Q: What does DFT (LDA) give for Ru2PdNiSi2 [P-6m2]?
A: The DOS within ~0.2 eV of E_F is 0.725 states/eV per atom.

Q: What does HSE06+D3(BJ) give for trigonal Te (-0.75% biaxial strain in the (11-20) plane)?
A: The calculated electronic band gap is 0.37 eV.
As measured, unstrained Te (P3221) has a band gap of 0.33 eV.

Task: estimate the DFT-PBEsol result for CaF2-type CoSi2 (remark: without LO-TO splitting).
Answer: maximum zone-center phonon frequency (no LO-TO splitting) 345 cm⁻¹

Task: estimate the MACE-MPA-0 (machine-learned potential) result for antifluorite Na2Se [Fm-3m] (-1% uniaxial strain along [001]).
Answer: strain energy per atom 0.337 meV/atom and longitudinal stress in uniaxial tension (+) or compression (−) -0.401 GPa

Task: estimate the RPBE result for Ba2TiTaO6 [P4/mmm] (remark: doubtful: it includes the strain energy of another functional's geometry).
Answer: formation enthalpy -2.78 eV per atom

Q: What does MACE-MPA-0 (machine-learned potential) give for hafnium niobium oxide (HfNbO4) [P-4m2]?
A: The mean atomic volume is 11.1 Å^3/atom.

Q: What does hybrid DFT (HSE06) give for a sheet of LiBiBr4 (+1% biaxial strain in its plane)?
A: The calculated electronic band gap is 3.27 eV.

Task: estimate the DFT (r2SCAN) result for Al6PAs5 [Cm].
Answer: mean atomic volume 22.5 Å^3/atom

Q: What does DFT (r2SCAN) give for ScAl2B5P8 [Cm]?
A: The calculated E_g^dir is 0.621 eV.

Task: estimate the PET-OMat-S (machine-learned potential) result for niobium carbide (Nb3C2) [P63/mmc].
Answer: mean atomic volume 13.7 Å^3/atom

Task: estimate the MACE-MPA-0 (machine-learned potential) result for strontium lead tin oxide (Sr2PbSnO6) [P4/mmm].
Answer: mean atomic volume 14.9 Å^3/atom

Q: What does DFT-PBE give for C15 ZrZn2 [Fd-3m]?
A: The incompressibility is 105 GPa.